{"formula": "Mo2CrS2Se4", "sg": "P3m1", "case": "As substituting for Se (site 2 of 4), 1 in 16", "xc": "r2SCAN+rVV10", "a [Å]": 3.293, "c [Å]": 19.32, "mean dopant-site bond length (CN = 3) [Å]": 2.513}
{"formula": "Sc4AgAuHgAl", "sg": "C2/m", "xc": "HSE06 hybrid DFT", "atomic volume [Å3/atom]": 20.3}
{"formula": "KSO4", "sg": "P-1", "case": "F(O) defect (site 4 of 4), substitution level 1/16", "xc": "DD-r2SCANH", "theoretical HOMO-LUMO energy gap ΔEHL [eV]": 5.563, "net spin magnetic moment per cell [μB]": 1, "largest atomic spin magnetic moment [μB]": 0.562}
{"formula": "Sc3Hf2NbN6", "sg": "C2/m", "case": "(010) surface, 9.4 Å film", "xc": "HSE06 hybrid DFT", "theoretical band gap [eV]": 0.00}
{"formula": "MoSi7C8", "sg": "I-4m2", "xc": "PBEsol+DMFT", "highest long-lived on-site d-electron moment in the paramagnetic (PM) phase [μB]": 1.352, "largest instantaneous d-electron local moment [μB]": 2.085}
{"formula": "Rb3NiO2", "case": "(100)-cut slab, ca. 9 Å thick, outermost rubidium exchanged for cesium", "xc": "r2SCAN meta-GGA", "E_vac − E_CBM [eV]": 1.43}
{"formula": "BeHgS2", "sg": "P-4m2", "case": "Al substituting for Be, 1 in 8", "xc": "HSE06 hybrid DFT", "theoretical largest spacing between adjacent energy levels near the Fermi level [eV]": 1.902, "theoretical HOMO-LUMO energy gap ΔEHL [eV]": 0.000}
{"formula": "Ru4Ir4Co", "sg": "I4/mmm", "case": "Vac(Ir)^{×} defect, periodic cell with 27 atoms", "xc": "DFT (PBEsol)", "N(E) within ~0.4 eV of EF [states/eV per atom]": 1.054, "spin polarization ratio near the Fermi energy [%]": -3.34, "net spin magnetic moment per cell [μB]": 1.621, "largest atomic spin magnetic moment [μB]": 0.907}
{"formula": "ZrP2O6F2", "sg": "P-3m1", "xc": "vdW-DF2", "remark": "doubtful: it relaxed to a cell whose proportions differ from the given one's by over 8%", "me* [m_0]": 1.05}
{"formula": "LaSc2Ga4", "sg": "Immm", "case": "(001) surface, 8.8 Å film", "xc": "HSE06 hybrid DFT", "theoretical band gap [eV]": 0.00}
{"formula": "Zn6S5Se", "sg": "P31m", "xc": "Stillinger-Weber (force field)", "atomic volume [Å3/atom]": 20.5}
{"formula": "Ga3BP4", "sg": "P-4m2", "case": "Sn substituting for Ga (site 2 of 2), 1 in 12", "xc": "DFT (PBEsol)", "remark": "doubtful", "net spin magnetic moment per cell [μB]": 0.138, "largest atomic spin magnetic moment [μB]": 0.011}
{"formula": "VMo4(001) surface", "sg": "C2/m", "case": "film thickness 10.7 Å", "xc": "HSE03", "N(E) within ~0.2 eV of EF [states/eV per atom]": 0.629}
{"formula": "Y2ScZn", "sg": "P4mm", "case": "C(i)^{×} defect, periodic cell with 32 atoms", "xc": "r2SCAN meta-GGA", "largest atomic shift in the host crystal [Å]": 0.242}
{"formula": "Co7Ni2Cu", "sg": "P3m1", "case": "Pd(Ni) defect (site 2 of 2), 25% Pd-doped", "xc": "MVS", "N(E) within ~0.4 eV of EF [states/eV per atom]": 0.834, "spin polarization ratio near the Fermi energy [%]": -69.19, "net spin magnetic moment per cell [μB]": 27.61, "largest atomic spin magnetic moment [μB]": 1.907}
{"formula": "triclinic NbS3", "measured": "band gap = 1.0 eV (photoconduction edge)", "xc": "DFT-LDA", "theoretical largest spacing between adjacent energy levels near the Fermi level [eV]": 0.209, "theoretical HOMO-LUMO energy gap ΔEHL [eV]": 0.209}